| compound | space group | method | bulk modulus [GPa] | experiment |
|---|---|---|---|---|
| rhombohedral As1 Ge1 | R3m, No. 160 | r2SCAN | 37 | - |
| orthorhombic Ag2 Ba1 Ge1 S4 | I222, No. 23 | r2SCAN+rVV10 | 48 | - |
| BaGaThTaN3 | Cmcm | r2SCAN | 117 | - |
| orthorhombic O5 V2 | Pnnm, No. 58 | r2SCAN | 47 | O5 V2 (Pmmn): bulk modulus 50 GPa |
| tetragonal Cs1 Ru2 Sb2 | I4/mmm, No. 139 | r2SCAN | 37 | - |
| monoclinic Al4 Ge3 O12 | C2/c, No. 15 | r2SCAN | 157 | - |
| beta-NaFeO2-type MgSiN₂ | - | r2SCAN+rVV10 | 188 | bulk modulus 184 GPa (powder) |
| monoclinic Co1 Sc2 Si2 | C2/m, No. 12 | r2SCAN | 121 | - |
| cubic Ir2 Mg1 O4 | Fd3̄m, No. 227 | r2SCAN | 184 | - |
| cubic Bi1 N1 Sr3 | Pm3̄m, No. 221 | r2SCAN | 48 | - |
| rhombohedral CH₄S₆ | R3, No. 146 | r2SCAN+rVV10 | 14 | - |
| cubic Bi7 In1 Pd4 | P4̄3m, No. 215 | r2SCAN | 81 | - |
| trigonal Cs1 In14 Ni12 Rb1 | P3̄m1, No. 164 | r2SCAN+rVV10 | 47 | - |
| rhombohedral In2 S1 Se2 | R3m, No. 160 | r2SCAN+rVV10 | 35 | - |
| monoclinic C3 Ta1 Ti2 | C2/m, No. 12 | r2SCAN | 288 | - |
| hexagonal Nb1 S4 Ta1 | P6̄m2, No. 187 | r2SCAN+rVV10 | 52 | - |
| trigonal Nd14 O20 Se1 | P3̄, No. 147 | r2SCAN+U | 125 | - |
| tetragonal Mn1 O4 Ti1 | P4₂/m, No. 84 | r2SCAN+U | 132 | - |
| cubic O6 Te1 W1 | Pn3̄, No. 201 | r2SCAN+U+rVV10 | 105 | - |
| hexagonal Ir6 W1 | P6₃/m, No. 176 | r2SCAN | 374 | - |
| L12 Pd₃Pb | - | r2SCAN | 146 | - |
| triclinic Cl2 F3 H1 O1 Sn2 | P1, No. 1 | r2SCAN+rVV10 | 29 | - |
| tetragonal K1 Li2 Te4 V1 | I4̄2m, No. 121 | r2SCAN+rVV10 | 21 | - |
| monoclinic Bi1 Ca1 Ge1 H1 O1 Se3 | C2/m, No. 12 | r2SCAN+rVV10 | 37 | - |